- monoclinic CuNi (100) (C2/m), t_film = 13.6 Å: GGA-PBEsol γ_surf 2.35 J/m2
- monoclinic Ga2Na2Se3 (C2/m): HSE06@PBE calculated largest energy gap near the Fermi level 1.834 eV, calculated energy separation between the highest filled and lowest empty states 1.834 eV
- Ni3Fe (Pmmn), (100) surface, 8.0 Å film: PET-OMat-S (machine-learned potential) γ_surf 2.06 J/m2
- rhombohedral bismuth chromite (BiCrO3) (R32), neutral O vacancy (VO) (6-fold site), 30 atoms/cell: GGA-PBE average outward displacement of the defect's nearest neighbors -0.093 Å, maximum host-atom displacement Δr_max 0.313 Å
- orthorhombic ordered Hf0.75Zr0.25O2 (Pmm2): HSE calculated largest energy gap near the Fermi level 6.134 eV, calculated energy separation between the highest filled and lowest empty states 6.134 eV
- tetragonal GaIn2N3 (100) (I-4m2), t_film = 6.9 Å: HSEsol EA 4.66 eV
- hexagonal tantalum nitride (TaN) (P-62m), (10-10) facet, t_film = 12.0 Å: PET-MAD-S 1.6 (machine-learned potential) γ_surf 2.85 J/m2
- bulk Janus 3R-MoSSe, 2D sheet, 4-layer stack: PBE+D3(BJ) (remark: doubtful) EA 3.58 eV
- trigonal CNbTa (P3m1): GGA-PBEsol (remark: without LO-TO splitting) maximum zone-center phonon frequency (no LO-TO splitting) 650 cm-1
- Nb2CN (R-3m), neutral Nb vacancy, 28-atom cell, from the pure elements: GGA-PBE (remark: doubtful: it includes the strain energy of another functional's geometry) formation energy 2.19 eV
- orthorhombic TiW (010) (Cmmm), t_film = 11.3 Å: WC DOS within ~0.2 eV of E_F 1.378 states/eV per atom
- tetragonal diiron boride (Fe2B) (I4/mcm): GGA-PBEsol mean atomic volume 8.6 Å³ per atom; vs experiment: volume = 9.24 Å³/atom (diffraction)
- orthorhombic GeSi5W3 (Fmm2), neutral O interstitial defect (O_i), 27 atoms/cell: r²SCAN maximum host-atom displacement Δr_max 0.276 Å
- orthorhombic CoFe2Pt (110) (Pmmm), t_film = 8.5 Å: GGA-PBE net magnetic moment μ 1.96 μB per atom
- monoclinic Al4GeO8 (001) (C2/m), t_film = 22.8 Å: LAK IP 6.90 eV
- tetragonal HfO6RuSr2 (I4/m), neutral Sr vacancy (VSr), 30 atoms/cell: MS2 near-E_F spin polarization -75.30 %